Computed values

Q: What does DFT-r2SCAN give for GaSrGe (space group Imm2, orthorhombic)?
A: The mean atomic volume is 24.9 Å3/atom.

Q: What does DFT-r2SCAN give for Au₂Pd₂Ti (space group P2₁/m, monoclinic)?
A: The mean atomic volume is 15.9 Å3/atom.

Task: estimate the r2SCAN+rVV10 result for YbCdO₂H₂Cl₂ (space group P3m1, trigonal).
Answer: mean atomic volume 15.3 Å3/atom

Q: What does DFT-r2SCAN give for AlTb₃ (space group Pm-3m, cubic)?
A: The mean atomic volume is 26.9 Å3/atom.

Q: What does DFT-r2SCAN give for AlCuNiCo (space group F-43m, cubic)?
A: The mean atomic volume is 11.5 Å3/atom.

Q: What does r2SCAN+rVV10 give for Nb₂AuSe₄ (space group P3m1, trigonal)?
A: The mean atomic volume is 21.2 Å3/atom.

Q: What does DFT-r2SCAN give for AlCu₂Sc₂ (space group P4/mbm, tetragonal)?
A: The mean atomic volume is 17.0 Å3/atom.

Q: What does DFT-r2SCAN give for Ga₂La₄Ge₅ (space group P2/m, monoclinic)?
A: The mean atomic volume is 24.5 Å3/atom.

Q: What does DFT-r2SCAN give for Al₃Ni₄Si (space group P4/mmm, tetragonal)?
A: The mean atomic volume is 11.5 Å3/atom.

Task: estimate the DFT-r2SCAN result for Al₆Cu₃Sr₂ (space group P-62m, hexagonal).
Answer: mean atomic volume 19.9 Å3/atom

Task: estimate the r2SCAN+rVV10 result for TeBr₂ (space group P1, triclinic).
Answer: mean atomic volume 33.0 Å3/atom

Q: What does DFT-r2SCAN give for Bi₂Cs₃F₉ (space group P321, trigonal)?
A: The mean atomic volume is 25.1 Å3/atom.

Task: estimate the DFT-r2SCAN result for CaTlRbF₄ (space group I4mm, tetragonal).
Answer: mean atomic volume 19.4 Å3/atom

Q: What does r2SCAN+U give for RbKMnF4 (space group I4mm)?
A: The mean atomic volume is 17.1 Å3/atom.

Q: What does DFT-r2SCAN give for Ru₅CrTi₆ (space group Immm, orthorhombic)?
A: The mean atomic volume is 14.4 Å3/atom.

Q: What does DFT-r2SCAN give for GaNb₅Ge₂ (space group I4/mcm, tetragonal)?
A: The mean atomic volume is 16.9 Å3/atom.

Task: estimate the DFT-r2SCAN result for Ni₃Mn₂P (space group R-3m, rhombohedral).
Answer: mean atomic volume 11.8 Å3/atom

Task: estimate the DFT-r2SCAN result for Ni8AlB2 (space group C2/m).
Answer: mean atomic volume 9.9 Å3/atom

Task: estimate the DFT-r2SCAN result for TaTi₃N₂ (space group Cmcm, orthorhombic).
Answer: mean atomic volume 12.6 Å3/atom

Task: estimate the DFT-r2SCAN result for Sn₃GaBa₃ (space group C2/m, monoclinic).
Answer: mean atomic volume 35.7 Å3/atom

Q: What does r2SCAN+rVV10 give for AgDyPbCl₆ (space group P-31c, trigonal)?
A: The mean atomic volume is 27.9 Å3/atom.

Task: estimate the DFT-r2SCAN result for VOs₃K₂O₁₂ (space group Cm, monoclinic).
Answer: mean atomic volume 14.2 Å3/atom

Task: estimate the DFT-r2SCAN result for Zn₅TaTi₄ (space group P4/mmm, tetragonal).
Answer: mean atomic volume 15.4 Å3/atom

Task: estimate the r2SCAN+U result for NbFeSr₄O₈ (space group Cmmm, orthorhombic).
Answer: mean atomic volume 14.1 Å3/atom

Task: estimate the DFT-r2SCAN result for Co₂TiHf₂Si₃ (space group Cmcm, orthorhombic).
Answer: mean atomic volume 14.6 Å3/atom

Task: estimate the r2SCAN+rVV10 result for PdLa₄Se₃ (space group P2/c, monoclinic).
Answer: mean atomic volume 28.2 Å3/atom

Task: estimate the r2SCAN+rVV10 result for K3Pu3VS8 (space group R-3m).
Answer: mean atomic volume 26.7 Å3/atom

Q: What does DFT-r2SCAN give for Al₃Sr₂Ge (space group Pmm2, orthorhombic)?
A: The mean atomic volume is 26.9 Å3/atom.

Task: estimate the r2SCAN+rVV10 result for TaVSe4 (space group C2/m).
Answer: mean atomic volume 21.8 Å3/atom

Task: estimate the r2SCAN+rVV10 result for C₂H₄N₈O₆ (space group P-1, triclinic).
Answer: mean atomic volume 10.3 Å3/atom
In the lab, it shows a volume of 10.76 Å³/atom (100 K, diffraction).

Task: estimate the DFT-r2SCAN result for BiZnPt (space group F-43m, cubic).
Answer: mean atomic volume 21.4 Å3/atom

Task: estimate the r2SCAN+U result for Pu₃CdRb₄O₁₂ (space group Im-3m, cubic).
Answer: mean atomic volume 15.8 Å3/atom